DFT results

r²SCAN gives the hafnium manganese silicide HfMnSi2 in Pmn21, no. 31 a calculated band gap of 0.0 eV.
r²SCAN predicts that the Cu-Zr compound CuZr in Pm-3m, no. 221 (+3% (111) biaxial strain) has a density of states within about 0.2 eV of the Fermi level of 1.449 states/eV per atom, a mean Fermi velocity of 2.756 10⁵ m/s, an energy relative to the unstrained cell of 16.21 meV/atom and a mean in-plane stress, positive in tension of 4.842 GPa.
PET-OMAD-S (machine-learned potential) predicts that the Sc-Hf compound ScHf3 in P63/mmc, no. 194 (-1.6% uniaxial deformation along [0001]) has an energy relative to the unstrained cell of 2.388 meV/atom and a uniaxial stress, positive in tension of -2.071 GPa.
PET-OMat-S (machine-learned potential) gives the Mn-Pt-Al-Sn compound MnPtAlSn in F-43m, no. 216 a formation energy of -0.1 eV/atom.
GGA-PBEsol predicts that GeHfO4 in P-421m has a volume of 11 Å³/atom. Measurements on GeHfO4 (I41/a) find a volume of 10.34 Å³/atom (diffraction).
EAM (force field) gives the W-Mo compound WMo in Cmmm, no. 65 (-1.5% (010) biaxial strain) a lowest optical phonon at the zone centre (negative if imaginary) of 158.5 cm⁻¹.
rigid-ion Morse (force field) predicts that strontium metagermanate in R32, no. 155 (under an applied pressure of 20 GPa) (remark: without LO-TO splitting) has a highest zone-center phonon of 944 cm-1.
WC predicts that the Au-Mn compound AuMn in Pm-3m, no. 221 (remark: not the ground state) has a formation energy of 0.1 eV/atom.